Computed values

PBE+D3(BJ) gives rhombohedral Sb2Se3 a cell volume per atom of 26 Å³/atom. In experiments on Sb2Se3 (Pnma), the volume is 27.09 Å³/atom (diffraction). r2SCAN+D4 gives LuF3 in P-3m1, No. 164 a cell volume per atom of 13 Å³/atom.